Simulation summary

We ran DFT (r2SCAN) on CdMgSe5Zn3 (Imm2, No. 44) (remark: without LO-TO splitting) and found that its top optical phonon is 330 cm-1.
When L12 Pd3Ti (Pm-3m, No. 221) (-1% equibiaxial strain in (001)) is calculated with SevenNet-l3i5 (machine-learned potential) (remark: without LO-TO splitting), the top optical phonon is 218 cm-1.
When NaLiCdO2 (C2/m) (+2.25% biaxial strain in the (001) plane) is calculated with DFT (PBEsol) (remark: without LO-TO splitting), the top optical phonon is 536 cm-1.
When boron nitride (P-6m2, No. 187) is calculated with GFN1-xTB (tight binding) (remark: without LO-TO splitting), the top optical phonon is 1255 cm-1. In experiments on BN (hexagonal, AA' stacking, P63/mmc), the highest zone-centre phonon is 1366 cm⁻¹ (Raman spectroscopy).
We ran DFT (r2SCAN) on Cs2F4Sr (I4/mmm, No. 139) (+0.5% equibiaxial strain in (001)) (remark: without LO-TO splitting) and found that its top optical phonon is 360 cm-1.
When SrCO3 (R3m) (-1% uniaxial strain along [1-100]) is calculated with DFT (PBEsol) (remark: without LO-TO splitting), the top optical phonon is 1432 cm-1. As measured, unstrained SrCO3 (Pnma) has a highest zone-centre phonon of 1546 cm⁻¹ (298 K, Raman spectroscopy).
We ran vdW-DF-cx on LiOsPbV (F-43m, No. 216) (remark: without LO-TO splitting) and found that its top optical phonon is 400 cm-1.
When β-strontium cyanamide is calculated with DFT (PBEsol) (remark: without LO-TO splitting), the top optical phonon is 2045 cm-1.